formula & space group & case & theory & remark & result & experiment \\
\hline
Ni4AgSn2Sb & I4/mmm & on the lattice of Ni4InSn2Sb & r²SCAN & - & density of electronic states g(E) within roughly 0.2 eV on either side of the Fermi level 0.668 states/eV per atom & - \\
Ir2AgCuAl6 & P3m1 & - & MACE-MPA-0 (machine-learned potential) & without LO-TO splitting & highest-frequency Γ mode without LO–TO splitting 363 cm-1 & - \\
trigonal MgZn$_2$O$_3$ & P3m1 & - & AM05 & doubtful: it includes the strain energy of another functional's geometry & heat of formation -1.76 eV atom⁻¹ & - \\
Hf2TiSiO8 & P2/m & at 3 GPa & PBEsol & doubtful & electron effective mass m* 1.21 m₀ & - \\
monoclinic Sr$_3$Zn$_4$Si$_2$ & C2/m & - & r²SCAN & - & unit cell dimension a 11.71 angstrom; lattice parameter b 4.313 angstrom; c-axis lattice parameter 8.779 angstrom; crystallographic density D$_x$ 4.428 g cm⁻³; nearest-neighbor distance averaged over all atoms 2.750 angstrom; interaxial angle β in the conventional cell 100.9 deg & - \\
TiNb4 & C2/m & - & TASK & - & density of electronic states g(E) within roughly 0.2 eV on either side of the Fermi level 1.235 states/eV per atom & - \\
rhombohedral CoNi$_4$ & R$\bar{3}$m & [0001] axis strained uniaxially by -1.2% & PBEsol & - & magnetization M 0.83 μB per atom & - \\
Hf$_2$InC MAX phase & - & - & r²SCAN & - & density of electronic states g(E) within roughly 0.2 eV on either side of the Fermi level 0.235 states/eV per atom & - \\
cubic TiGa$_7$ & Fm$\bar{3}$m & - & SevenNet-l3i5 (machine-learned potential) & - & bulk modulus K 74 GPa & - \\
tetragonal SrTiO3 & I4/mcm & -3% biaxial strain in the (001) plane & PBEsol0 & - & computed direct band gap 4.341 eV & unstrained SrTiO3 (perovskite, I4/mcm): band gap = 3.26 eV (single crystal, 3 K, optical absorption) \\
full-Heusler Co$_2$MnGa & - & - & AM05 & - & V/N 11.1 A^3/atom & - \\
LiCo2Si & Fm-3m & - & HSE06 & - & computed E$_{gap}$ 0.00 eV & - \\
TaAs2 & C2/m & -2% biaxial strain in the (001) plane & r²SCAN & - & maximum distance from Ta to its first-shell neighbors 3.354 angstrom; ε$_{zz}$ (z normal to the (001) plane) 1.173 % & - \\
tetragonal ZnLuAlSe$_4$ & I$\bar{4}$ & at a pressure of 1 GPa & PBEsol & - & dilatation ΔV/V -12.84 % & - \\
tetragonal NbRu$_3$ & I4/mmm & - & r²SCAN & - & crystallographic density D$_x$ 11.27 g cm⁻³; nearest-neighbor distance averaged over all atoms 2.730 angstrom; unit cell dimension a 3.861 angstrom; c-axis lattice parameter 7.835 angstrom; mean Ru-site bond distance (CN = 12) 2.743 angstrom & - \\
tetragonal Pd$_5$PbAs & P4/mmm & - & PBEsol & - & density of electronic states g(E) within roughly 0.2 eV on either side of the Fermi level 0.449 states/eV per atom & - \\
trigonal KLi$_2$LaBi$_2$ & P$\bar{3}$m1 & - & r²SCAN & - & V/N 30.7 A^3/atom & - \\
trigonal Sn$_2$CdBr$_6$ & P$\bar{3}$1m & in the Pb$_2$CdBr$_6$ lattice & mBEEF & - & computed direct band gap 2.714 eV & - \\
orthorhombic LaPtPd$_2$Ga$_2$ & Cmmm & - & PBEsol & - & density of electronic states g(E) within roughly 0.2 eV on either side of the Fermi level 0.453 states/eV per atom & - \\
monoclinic C$_{20}$H$_8$S$_2$ & P2$_1$/c & at a pressure of 4.5 GPa & PET-OMAD-S+D3(BJ) (machine-learned potential) & - & lowest zone-center optical phonon frequency (negative if imaginary) 66.13 cm-1 & - \\
monoclinic C$_3$H$_9$ClSi & P2$_1$/m & +1% biaxial strain parallel to (100) & r2SCAN+D3(BJ) & - & electron effective mass m* 0.54 m₀ & - \\
cubic AgBC$_4$N$_4$ & P$\bar{4}$3m & at a pressure of 6 GPa & vdW-DF-cx & - & V/N 17.1 A^3/atom & - \\
LaCoPtSi2 & P4/nmm & - & PBEsol & - & magnetization M 0.08 μB per atom & - \\
Ti2CuAl & Pmmm & +3% biaxial strain in the (001) plane & r²SCAN & - & V/N 15.6 A^3/atom & - \\